{"formula": "TaB", "sg": "Cmcm", "case": "+3% shear strain between [100] and [010]", "xc": "MACE-MPA-0 (machine-learned potential)", "remark": "without LO-TO splitting", "highest zone-center phonon [cm-1]": 584}
{"formula": "CdSnCl6", "sg": "R-3", "xc": "GGA-PBEsol", "remark": "without LO-TO splitting", "highest zone-center phonon [cm-1]": 302}
{"formula": "Ti3Ir2Pt", "sg": "P4/mmm", "case": "-2.4% biaxial strain in the (001) plane", "xc": "r²SCAN", "remark": "without LO-TO splitting", "highest zone-center phonon [cm-1]": 303}
{"formula": "Pd3Au", "sg": "I4/mmm", "case": "at 8 GPa", "xc": "HSE", "remark": "without LO-TO splitting", "highest zone-center phonon [cm-1]": 217}
{"formula": "CaScLi2Ga2", "sg": "P-3m1", "case": "on the lattice of CaScCu2Ga2", "xc": "r²SCAN", "remark": "without LO-TO splitting", "highest zone-center phonon [cm-1]": 484}
{"formula": "K2NiF4-type Sr2VO4", "observed": "highest zone-centre phonon 612 cm⁻¹ (tetragonal K2NiF4-type, ceramic, 13 K, infrared reflectivity)", "xc": "SevenNet-l3i5 (machine-learned potential)", "remark": "without LO-TO splitting", "highest zone-center phonon [cm-1]": 554}
{"formula": "Sc2CdGa", "sg": "Fm-3m", "xc": "LDA", "remark": "without LO-TO splitting", "highest zone-center phonon [cm-1]": 224}
{"formula": "ZnInGaSe2STe", "sg": "P1", "xc": "PET-MAD-S 1.6 (machine-learned potential)", "remark": "without LO-TO splitting", "highest zone-center phonon [cm-1]": 313}
{"formula": "MgLu2SnO6", "sg": "R-3", "xc": "LDA", "remark": "without LO-TO splitting", "highest zone-center phonon [cm-1]": 664}
{"formula": "1T-PdSe2", "sg": "P-3m1", "observed": "PdSe2 (orthorhombic puckered pentagonal layered, Pbca): highest zone-centre phonon 271.5 cm⁻¹ (300 K, Raman)", "xc": "BEEF-vdW", "remark": "without LO-TO splitting", "highest zone-center phonon [cm-1]": 212}
{"formula": "Zr3Zn", "sg": "Pmmm", "xc": "PET-OMat-S (machine-learned potential)", "remark": "without LO-TO splitting", "highest zone-center phonon [cm-1]": 195}
{"formula": "CdHg5S2Se4", "sg": "P1", "xc": "PET-MAD-S 1.6 (machine-learned potential)", "remark": "without LO-TO splitting", "highest zone-center phonon [cm-1]": 257}
{"formula": "MgAgInTe3", "sg": "Cm", "case": "on the lattice of MgAgGaTe3", "xc": "GGA-PBEsol", "remark": "without LO-TO splitting", "highest zone-center phonon [cm-1]": 283}
{"formula": "Mg4VSbAs6", "sg": "Cm", "xc": "GGA-PBEsol", "remark": "without LO-TO splitting", "highest zone-center phonon [cm-1]": 343}
{"formula": "Pb3CdSSe3", "sg": "Cm", "xc": "GGA-PBEsol", "remark": "without LO-TO splitting", "highest zone-center phonon [cm-1]": 196}
{"formula": "NiAs-type NbS", "case": "-1% uniaxial strain along [1-100]", "xc": "HSE", "remark": "without LO-TO splitting", "highest zone-center phonon [cm-1]": 399}